Calculated properties

Crystal  Space group  experiment  Theory  Mean atomic volume [A^3/atom]
Cl6Hg4Ta  C2/m  -  r²SCAN+rVV10  26.2
zirconium triselenide  P2_1/m  volume = 23.74 Å³/atom (diffraction)  HSE06+D3  22.4
LiNi3O4  Pm-3m  -  r²SCAN+U  8.6
PtRuSc2  Fm-3m  -  r2SCAN meta-GGA  16.8
calcium magnesium silicide  Pnma  volume = 22.68 Å³/atom (100 K, diffraction)  r²SCAN+rVV10  22.6
aluminium vanadate  P-1  -  r2SCAN meta-GGA  11.8
BaHMgSi  P4/nmm  -  r²SCAN+rVV10  23.2
Nb2Ga2C  R-3m  -  r2SCAN meta-GGA  15.6
HfNW3  P4/nmm  -  r2SCAN meta-GGA  14.3
As3NdNi4  P4/mmm  -  r2SCAN meta-GGA  15.3
AuS2Sm  R-3m  -  r2SCAN meta-GGA  28.4
Au2(SO4)3  Cc  -  r²SCAN+rVV10  18.3